Simulation summary

PbO [P4/nmm] / HSE06, corrected for spin-orbit coupling / E_f: -0.93 eV atom⁻¹; vs observed: formation enthalpy = -219.2 kJ/mol (red form)
NaYbP2S6 [P-1] / r2SCAN+rVV10 / E_f: -0.99 eV atom⁻¹
Sr2CaWO6 [P2_1/c] / B3LYP / E_f: -3.05 eV atom⁻¹
β-Ti3Au [Pm-3n] / SCAN / E_f: -0.56 eV atom⁻¹
Heusler Co2TiSn [Fm-3m] / PBE+D3 / E_f: -0.43 eV atom⁻¹; vs observed: formation enthalpy = -154 kJ/mol (powder, 298 K, high-temperature direct synthesis calorimetry)
antifluorite K2Te / r²SCAN / E_f: -1.23 eV atom⁻¹
PdTe2 [P-3m1] / B3LYP / E_f: -0.26 eV atom⁻¹; vs observed: formation enthalpy = -75.75 kJ/mol (298.15 K, solution calorimetry)
olivine Mg2SiO4 / r2SCAN0 / E_f: -3.13 eV atom⁻¹; vs observed: formation enthalpy = -2170 kJ/mol, or -3.2135 eV/atom (forsterite, 298 K, HF solution calorimetry)